DFT results

Ti3Ru (Immm) by r2SCAN (remark: without LO-TO splitting) -> maximum zone-center phonon frequency (no LO-TO splitting) 283 1/cm
cuprite cuprous oxide, biaxial ε_∥ = +3%, (111) plane by rigid-ion Morse (force field) -> V/N 13 A^3/atom [observed: unstrained Cu2O (Pn-3m): volume = 12.97 Å³/atom (diffraction)]
CdRh2Al (Fm-3m) by HSE06 -> K_0 184 GPa
BFCl2 (Cmcm), under 6 GPa by HSE06+D3 -> longest B–neighbour distance in the first coordination sphere 1.319 Å, ΔV/V -32.04 %
ordered Ta0.25Nb0.75NO (Cm) by AM05 -> electron effective mass 1.39 m0
BiSeCl (R3m) by PET-OMAD-S+D3(BJ) (machine-learned potential) -> V/N 28 A^3/atom
SrPbF6 (R-3) by SevenNet-l3i5 (machine-learned potential) -> elastic stiffness coefficient c44 6.16 GPa, Voigt-Reuss-Hill Poisson ratio ν_VRH 0.373, longitudinal acoustic velocity (polycrystalline average) 2.529 km/s, polycrystalline shear wave velocity 1.136 km/s, elastic Debye temperature θ_D 156.7 K
Ba2AuO4 (I4/mmm) by SevenNet-l3i5 (machine-learned potential) -> V/N 17 A^3/atom
Hf2Ti2O (P4/mmm), +2% [110] uniaxial strain, lateral dimensions fixed by HSE06 (remark: without LO-TO splitting) -> maximum zone-center phonon frequency (no LO-TO splitting) 471 1/cm
K2CdZrO4 (I-4) by DD-r²SCANH -> calculated bandgap energy 5.8 eV
Ti6Mn3TlIn2 (Cmmm) by r2SCAN -> calculated bandgap energy 0.0 eV
CaZn2PBr3 (Pm) by optPBE-vdW (remark: doubtful: it relaxed to a cell whose proportions differ from the given one's by over 8%) -> ΔH_f -1.2 eV atom⁻¹
Sn3TaSe6Te2 (P2/m) by MS-B86bl -> average DOS within approximately ±0.4 eV of the Fermi level 0.226 states/eV per atom
β-silicon nitride, uniaxial strain ε = -2% along [0001] by PBEsol -> energy relative to the unstrained structure 6.643 meV/atom, σ (uniaxial, tension positive) -10.29 GPa
GaAsS3Se (P1) by PBEsol -> wavenumber of the lowest-lying optical phonon at the Brillouin zone centre (negative if imaginary) 59.29 1/cm, mean high-frequency relative permittivity 7.245, n_avg (long-wavelength limit, mean over directions) 2.692
Ni2PtB3 (C2/m) by r2SCAN -> ΔH_f -0.1 eV atom⁻¹
NbMnPt2 (I4/mmm) by PBEsol (remark: not the ground state) -> longitudinal acoustic velocity (polycrystalline average) 5.115 km/s, polycrystalline shear wave velocity 2.811 km/s, elastic Debye temperature θ_D 380.6 K
RbSnAs (R3m) by rMS-RPBEl -> ΔH_f -0.4 eV atom⁻¹
LiLa2AuO2Se2 (P-4m2) by r²SCAN+D4 -> wavenumber of the lowest-lying optical phonon at the Brillouin zone centre (negative if imaginary) 22.36 1/cm, mean high-frequency relative permittivity 6.849, n_avg (long-wavelength limit, mean over directions) 2.617
HfTiSi (Ima2) by PBEsol -> K_0 147 GPa
Nb3WMo4 (P4/mmm) by PET-MAD-S 1.6 (machine-learned potential) (remark: without LO-TO splitting) -> maximum zone-center phonon frequency (no LO-TO splitting) 242 1/cm
Y2Ir2In (Immm), biaxial ε_∥ = -1.5%, (100) plane by PET-OMAD-S (machine-learned potential) -> V/N 21 A^3/atom
BaGa3Si (I4mm) by PET-MAD-S 1.6 (machine-learned potential) -> G_VRH 26.92 GPa, polycrystalline Young's modulus (Hill) 68.99 GPa, elastic stiffness coefficient c11 71.19 GPa, elastic stiffness coefficient c12 52.67 GPa, elastic stiffness coefficient c13 33.70 GPa, elastic stiffness coefficient c33 90.86 GPa
ordered GaSe0.75S0.25 (P63mc), biaxial ε_∥ = -1.2%, (0001) plane by r²SCAN+D3(BJ) (remark: without LO-TO splitting) -> maximum zone-center phonon frequency (no LO-TO splitting) 342 1/cm [observed: unstrained GaSe0.75S0.25 (alloy, P-6m2): highest zone-centre phonon = 324.9 cm⁻¹ (300 K, Raman scattering)]
ZrCuSn (P63mc) by HISS -> average DOS within approximately ±0.2 eV of the Fermi level 0.342 states/eV per atom
La2CdAl7 (P4mm) by HSE06 -> V/N 22 A^3/atom
Hf3SSe2Te3 (P3m1), biaxial ε_∥ = -3%, (0001) plane by HSE06+D3(BJ) -> calculated bandgap energy 0.0 eV
ordered BaZr0.5Ti0.5O3 (Fm-3m) by r²SCAN+rVV10 -> ΔH_f -3.6 eV atom⁻¹
ordered Cd0.6Hg0.4S (R3m), -3% [0001] uniaxial strain, lateral dimensions fixed by MS0 -> energy relative to the unstrained structure 7.392 meV/atom, σ (uniaxial, tension positive) -2.770 GPa
Ca3Al4Zn2 (P-62m) by r²SCAN+rVV10 -> V/N 21 A^3/atom
SrZn2SnGe (I4mm) by PBEsol (remark: without LO-TO splitting) -> maximum zone-center phonon frequency (no LO-TO splitting) 206 1/cm
GaBNP (Pmc21) by r²SCAN0 -> calculated lowest direct band-gap energy E_dir 2.349 eV